Calculations on the Na_Sr defect in RaSrBr₄ (No. 166) (site fraction 1/4) with HSE06 hybrid DFT (remark: doubtful: the moment doesn't fit the electron count, so bands are partly filled on this k-mesh) yield a calculated widest gap in the density of states around E_F of 4.992 eV, a calculated E_gap (HOMO-LUMO) of 0.000 eV, a net spin magnetisation per cell of 0.758 Bohr magnetons and a maximum spin magnetic moment on a single atom of 0.065 Bohr magnetons. With HSE06 hybrid DFT, we obtain for the P_S defect in gallium(II) sulfide (No. 58) (site fraction 1/16) a calculated widest gap in the density of states around E_F of 2.150 eV and a calculated E_gap (HOMO-LUMO) of 0.000 eV. In experiments on undoped GaS (phase not stated), the band gap is 2.5 eV (indirect, bulk). With HSE06+D3(BJ), we obtain for phosphorus pentasulfide (No. 15) a calculated widest gap in the density of states around E_F of 2.538 eV and a calculated E_gap (HOMO-LUMO) of 2.538 eV. With rev-vdW-DF2, we obtain for the neutral V_N defect in AgNCO (No. 63) (periodic cell with 32 atoms) (remark: doubtful: the moment doesn't fit the electron count, so bands are partly filled on this k-mesh) a calculated widest gap in the density of states around E_F of 1.541 eV and a calculated E_gap (HOMO-LUMO) of 0.000 eV. When undoped AgNCO (Cmcm) is measured, the optical gap is 4.0 eV (optical). Calculations on stannite Cu₂HgSnSe₄ with PBE0 yield a calculated widest gap in the density of states around E_F of 0.956 eV and a calculated E_gap (HOMO-LUMO) of 0.956 eV. When it is measured, the band gap is 0.17 eV (stannite, 300 K, direct). With TPSSh, we obtain for the neutral Se_Cd defect (site 3 of 4) in ordered Cd₀.₈Zn₀.₂S₀.₈Se₀.₂ (No. 8) (periodic cell with 30 atoms) a calculated widest gap in the density of states around E_F of 1.679 eV and a calculated E_gap (HOMO-LUMO) of 1.679 eV. Calculations on SnClI (Pnma) with r2SCAN+rVV10 yield a calculated widest gap in the density of states around E_F of 2.720 eV and a calculated E_gap (HOMO-LUMO) of 2.720 eV. Calculations on half-Heusler TiPtGe (F-43m) with HSE06 hybrid DFT yield a calculated widest gap in the density of states around E_F of 1.643 eV and a calculated E_gap (HOMO-LUMO) of 1.643 eV.